Calculated properties

Compound	Symmetry	Case	lab value	Functional	Remark	Result
NiPdZn2As2	P-4m2	uniaxial [100] strain of +1.5%, laterally clamped	-	HSE12s	-	computed band gap 0.0 eV
Ru2Co3Ag	P4/mmm	-	-	MACE-MPA-0 (machine-learned potential)	-	lowest zone-centre optic mode frequency (negative when imaginary) 78.14 cm-1
HfNi6Sn	P4/mmm	-	-	PET-OMat-S (machine-learned potential)	without LO-TO splitting	ω_max(Γ) 241 cm-1
Ti4AuZn	P4/mmm	-	-	optB88-vdW	-	near-Fermi-level density of states (DOS, window half-width ≈ 0.2 eV) 0.749 states/eV per atom
NiPdAu2In8	I4/mmm	-	-	GGA-PBEsol	-	V/N 22 Å³ per atom
Si2GeC	Cm	-	-	r²SCAN	-	formation enthalpy 0.3 eV atom⁻¹
In6P4SbAs	Cm	+3% biaxial strain in the (010) plane, other dimensions held	-	r²SCAN	-	strain energy 20.86 meV/atom; average in-plane stress (tensile positive) 3.783 GPa
Hf3SnO8	I-42m	+3.6% biaxial strain in the (001) plane	-	r2SCAN+D3(BJ)-ATM	-	strain energy 47.05 meV/atom; average in-plane stress (tensile positive) 17.81 GPa
BAl3N3P	Amm2	-	-	r²SCAN	-	cell length a 3.144 angstrom; unit cell dimension b 6.308 angstrom; c-axis lattice parameter 8.970 angstrom; crystallographic density Dx 3.076 g/cc; mean nearest-neighbour distance 1.808 angstrom; average bond length from Al to its 3 closest atoms 1.914 angstrom
PbBrI	R-3m	-	-	SevenNet-0+D3(BJ) (machine-learned potential)	without LO-TO splitting	ω_max(Γ) 116 cm-1
PdPt3Ag	C2/c	-	-	BLYP	-	near-Fermi-level density of states (DOS, window half-width ≈ 0.2 eV) 1.477 states/eV per atom
ScHf4Cu	P4/mmm	-	-	r²SCAN	-	basal-plane resistivity due to electron-phonon scattering at room temperature 65.30 μΩ cm; e-ph resistivity at room temperature (I ∥ c) 103.3 μΩ cm; EPC constant λ 0.540; electron mean free path (EMFP) at room temperature 3.197 nm
TaAl2W6Ti3	Imm2	-	-	GGA-PBEsol	-	V/N 16 Å³ per atom
CdPb3Sn2S6	Pm	external pressure of 6 GPa	-	GGA-PBEsol	-	lowest zone-centre optic mode frequency (negative when imaginary) 20.95 cm-1
MnCuSe2	P-4m2	-	-	rVV10+SOC	-	computed band gap 0.0 eV
La4Y2O9	P-3m1	-	-	r²SCAN	-	mh* (harmonic average over directions) 2.157 mₑ
MgSi2O5	Cmcm	-	-	GGA-PBEsol	-	static dielectric constant κ 10
Ge2SiN4	R3m	-	-	GGA-PBEsol	without LO-TO splitting	ω_max(Γ) 879 cm-1
ordered In0.6Al0.4P	I-4m2	-	In0.6Al0.4P (alloy, P63mc): band gap = 2.23 eV (nanostructure, 300 K, photoluminescence)	HISS	-	computed band gap 2.4 eV
ordered Ba0.5Sr0.5F	R-3m	under biaxial strain of +1.5% in the (0001) plane	-	r²SCAN	-	εzz (z normal to the (0001) plane) -1.060 %
Ba2ZnGa	P4/mmm	-	-	GGA-PBEsol	-	θD from elastic constants 192.7 K
NbS	P63/mmc	started as wurtzite	a = 3.32, c = 6.46 Å (NiAs type)	GGA-PBEsol	-	crystallographic density Dx 5.645 g/cc; mean nearest-neighbour distance 2.388 angstrom; cell length a 4.136 angstrom; c-axis lattice parameter 4.962 angstrom; minimum distance from Nb to any other atom 2.388 angstrom
BaPdGe3	I4mm	-	-	WC	doubtful: it includes the strain energy of another functional's geometry	formation enthalpy -0.6 eV atom⁻¹
TaTiSi2	Amm2	using the ZrTiSi2 cell parameters	-	r²SCAN	-	near-Fermi-level density of states (DOS, window half-width ≈ 0.2 eV) 0.634 states/eV per atom; avg. Fermi velocity vF 3.782 10⁵ m/s; direction-averaged ωp 4.324 eV; direction-averaged ρλ 12.25 10⁻¹⁶ Ω m²